- nickel germanide Ni3Ge (Pmmn): r2SCAN magnetic moment per atom 0.00 μB/atom
- InZn3PSe3 (R3m): r2SCAN+rVV10 heat of formation -0.69 eV/atom
- magnesium titanium nitride Mg4TiN4 (P-1): HSE06 computed smallest valence-to-conduction band separation at the same k-point 2.90 eV
- NaSc2AsS2 (R3m): r2SCAN average volume per atom 20.6 Å3/atom
- copper gallium sulfide CuGaS2 (Pca21), (110) surface: r2SCAN surface energy 0.53 J/m^2
- zirconium tin oxide Zr3Sn5O16 (Cmmm): DD-r2SCANH with spin-orbit coupling offset of the lowest direct gap above the band gap computed with DD-r²SCANH 0.00 eV
- Y2NF2 (P-3m1): r2SCAN+D4, from the optical spectrum ωp,intra 4.14 eV
- strontium gold germanide SrAu2Ge2 (I4/mmm): r2SCAN magnetic moment per atom 0.00 μB/atom
- silver zinc indium telluride AgZnInTe3 (Cm): r2SCAN+rVV10 average volume per atom 31.7 Å3/atom
- Mg2CdZnSi3As6S (P1): r2SCANh computed smallest valence-to-conduction band separation at the same k-point 2.41 eV, bandgap calculated with spin–orbit coupling (SOC) 2.33 eV, density 4.11 g/cc, energy above the convex hull of competing phases 41 meV/atom
- Sc2TiPt6Al3 (I4/mmm): r2SCAN average volume per atom 15.8 Å3/atom
- lead molybdenum telluride PbMo3Te3 (Imma), (103) surface: r2SCAN+rVV10 surface energy 0.28 J/m^2
- Ag3TaSe4 (P-43m), temperature: 900, bands: hse06, carriers: electrons, doping: 19: phonons at Γ and the response to a field (r2SCAN+rVV10) static dielectric constant used in AMSET 5.5, effective energy of the polar optical phonons 23 meV
- AuCu3-type Ga3Lu: PBEsol average volume per atom 17.7 Å3/atom [measured: volume 18.11 Å³/atom (diffraction)]
- CdAgPtRhMg4 (P4/mmm): r2SCAN density 7.59 g/cc, energy above the convex hull of competing phases 28 meV/atom, E_coh per atom 3.18 eV/atom, DOS at the Fermi level 0.34 per eV per atom
- hafnium gallium nitride Hf3GaN (Cmcm), spin-orbit: if heavy: the bands' velocities (r2SCAN, with PBEsol's spin-orbit correction) ħω_p (r2SCAN, incl. any SOC correction) 4.02 eV
- YSiS (P3m1), wavelength: 633, thickness: 10: r2SCAN lowest principal plasma energy 0.31 eV, ωp,mid/ωp,max (principal values) 1, transparency bandwidth above the lowest plasmon energy 0.00 eV, reflectivity R(λ = 633 nm) 27 %, Q_LSP (−ε′/ε″) at 633 nm 0.28, lightness L* 43
- CdAg2GeTe4 (I-4), temperature: 300, bands: hse06, carriers: electrons, doping: 19: perturbation theory (r2SCAN) ε_inf specified in the AMSET settings 11.7
- Sn2MgBaTe2O12 (P312): r2SCAN average volume per atom 13.7 Å3/atom
- iridium vanadium oxide IrVO4 (I41md): r2SCAN+U shear elastic modulus 94 GPa, Young's modulus 252 GPa
- ordered Sn0.2Ge0.8Te (R3m), temperature: 300: Boltzmann equation in r2SCAN+rVV10 average lattice thermal conductivity at 300 K from the Boltzmann transport equation with r2SCAN 2.14 W/mK, lattice contribution to the thermal conductivity along the least conducting axis at 300 K, calculated by solving the BTE with the r²SCAN functional 1.36 W/mK, ratio of maximum to minimum directional lattice thermal conductivity at 300 K from the Boltzmann transport equation with the r2SCAN functional 1.86, average phonon linewidth-to-frequency ratio at 300 K from the Boltzmann transport equation with r2SCAN 2.04 %, Wigner coherence term as a fraction of the total lattice thermal conductivity at 300 K (r2SCAN, Boltzmann transport) 11.76 %
- Li2MgGe3 (Cmcm), (041) surface: r2SCAN+rVV10 (remark: perhaps lowered by a distortion) surface energy 0.76 J/m^2
- calcium beryllium germanide CaBeGe (P-6m2): PBEsol heat of formation -0.43 eV/atom
- Cs3AsTe4 (Pnma), (100) surface: r2SCAN+rVV10 (remark: perhaps lowered by a distortion) surface energy 0.30 J/m^2